Computed values

At the r²SCAN+rVV10 level, Mg₅SSe₃Te (Imm2) shows a ΔEf of -1.4 eV per atom.

At the r²SCAN+rVV10 level, Ag3Sb (Pm-3m) (remark: doubtful: it includes the strain energy of another functional's geometry) shows a ΔEf of 0.1 eV per atom. When Ag3Sb (Pmm2) is measured, the formation enthalpy is 0.841 kJ/mol (298.15 K, solid-state galvanic cell).

At the DFT-PBE level, CaPbRu₂O₆ (I-42m) (remark: doubtful) shows a ΔEf of -1.4 eV per atom.

According to PBE+D3(BJ), Hf3TiSe8 (C2/m) has a ΔEf of -1.3 eV per atom.

At the DFT-PBE level, CoNiGeSi (Pmmm) (remark: doubtful: it includes the strain energy of another functional's geometry) shows a ΔEf of -0.1 eV per atom.

At the DFT (LDA) level, NiCu3 (Cmmm) (remark: doubtful: it includes the strain energy of another functional's geometry) shows a ΔEf of 0.1 eV per atom.

According to PW91, Y₂Co₂O₃S₃ (P-4m2) (remark: doubtful: it includes the strain energy of another functional's geometry) has a ΔEf of -1.5 eV per atom.

According to DFT-PBEsol, HfMoN2 (P4/mmm) has a ΔEf of -1.1 eV per atom.

At the PET-OMAD-S (machine-learned potential) level, rock-salt silver bromide (Fm-3m) (relaxed from P21/m) shows a ΔEf of -0.4 eV per atom. Experiment gives it a formation enthalpy of -100.37 kJ/mol (298 K).

According to DFT-PBE, LaYV₂O₆ (Pmn2₁) (remark: doubtful: it includes the strain energy of another functional's geometry) has a ΔEf of -2.9 eV per atom.

At the DFT-PBE level, Mg₂HfZrO₆ (P4/mmm) shows a ΔEf of -2.5 eV per atom.

According to MACE-MPA-0 (machine-learned potential), LiAgBrI (R3m) has a ΔEf of -0.9 eV per atom.

According to MACE-MPA-0 (machine-learned potential), Cs₃BrI₂ (P4/mmm) has a ΔEf of -1.7 eV per atom.

According to SevenNet-0 (machine-learned potential), MnFe₂Co₂Ni₇ (Amm2) has a ΔEf of 0.0 eV per atom.

At the AM05 level, ordered In₀.₂Al₀.₈P (R3m) (remark: doubtful: it includes the strain energy of another functional's geometry) shows a ΔEf of -0.4 eV per atom.

According to DFT-PBEsol, TiCo (P-6m2) has a ΔEf of 0.0 eV per atom. When TiCo (Pm-3m) is measured, the formation enthalpy is -82.6 kJ/mol (298 K, direct synthesis calorimetry).

According to DFT-PBE, Mn₃Co₆Ga₂Ge (P-3m1) (remark: doubtful) has a ΔEf of -0.3 eV per atom.

At the DFT (LDA) level, LuSi₂NbO₈ (I-4m2) (remark: doubtful: it includes the strain energy of another functional's geometry) shows a ΔEf of -3.2 eV per atom.

At the DFT-r2SCAN level, Pb₆ZnSe₇ (R-3m) (remark: doubtful: it includes the strain energy of another functional's geometry) shows a ΔEf of -0.6 eV per atom.

According to LAK, ordered Ta₀.₅Nb₀.₅C (C2/m) (remark: doubtful: it includes the strain energy of another functional's geometry) has a ΔEf of -0.7 eV per atom.

According to r²SCAN+D3(BJ), AlB₃Sb₄ (C2/m) has a ΔEf of 0.4 eV per atom.

At the DFT (LDA) level, Zr₂Nb₃N₅ (R-3m) (remark: doubtful: it includes the strain energy of another functional's geometry) shows a ΔEf of -1.9 eV per atom.

At the DFT (LDA) level, Si3CSn2 (P3m1) shows a ΔEf of 0.4 eV per atom.

According to DFT-r2SCAN, ordered MoS₁.₅Se₀.₅ (P3m1) (remark: doubtful: it includes the strain energy of another functional's geometry) has a ΔEf of -0.9 eV per atom.

According to DFT-PBEsol, Ca₄ZnO₅ (R-3m) has a ΔEf of -2.7 eV per atom.

According to DFT-PBE, Ga₅AlP₃As₃ (Cm) (remark: doubtful: it includes the strain energy of another functional's geometry) has a ΔEf of -0.4 eV per atom.

At the DFT (LDA) level, GeNi3Si4 (R3) (remark: doubtful: it includes the strain energy of another functional's geometry) shows a ΔEf of -0.1 eV per atom.

At the RPBE level, Ti₃Ta₂Ru₄Cu (P4mm) (remark: doubtful: it includes the strain energy of another functional's geometry) shows a ΔEf of -0.4 eV per atom.

According to revTPSS, In₄Al₂P₅Sb (Cm) (remark: doubtful: it includes the strain energy of another functional's geometry) has a ΔEf of -0.2 eV per atom.

At the DFT (LDA) level, bismuth nickelate (P4mm) (remark: doubtful: it includes the strain energy of another functional's geometry) shows a ΔEf of -1.1 eV per atom.

According to DFT-PBEsol, Mg₂ZnO₃ (P3m1) (P3m1 ordered phase, 33% dissimilar pairs) has a ΔEf of -2.3 eV per atom.

At the DFT-PBE level, InSc₂GaN₄ (I-4m2) shows a ΔEf of -0.8 eV per atom.